Benchmark for Sb2Se3 (Pnma)

Volume. Calculations give 26.06 Å³/atom with SevenNet-0+D3(BJ) (machine-learned potential), 30.57 Å³/atom with BLYP+D3, 28.55 Å³/atom with rev-vdW-DF2, 27.88 Å³/atom with PET-MAD-S 1.6+D3(BJ) (machine-learned potential), 26.13 Å³/atom with LDA, 24.54 Å³/atom with CHGNet 0.3.0+D3(BJ) (machine-learned potential), 28.08 Å³/atom with r²SCAN+D4, 26.41 Å³/atom with SevenNet-l3i5+D3(BJ) (machine-learned potential), 26.37 Å³/atom with PBE+D3(BJ), 25.65 Å³/atom with HSE06+D3, 27.37 Å³/atom with MACE-MPA-0+D3(BJ) (machine-learned potential), 26.41 Å³/atom with PET-OMat-S+D3(BJ) (machine-learned potential), 28.21 Å³/atom with PBE+D3 and 24.58 Å³/atom with PET-OMAD-S+D3(BJ) (machine-learned potential). In the lab it is 27.09 Å³/atom (diffraction) and 26.92 Å³/atom (diffraction).

Electron mass. Calculations give 0.161 m_e with LDA, 0.177 m_e with RPBE+D3, 0.17 m_e with PBE+D3(BJ) and 0.182 m_e with r²SCAN+D3(BJ). In the lab it is 2.2 m_e.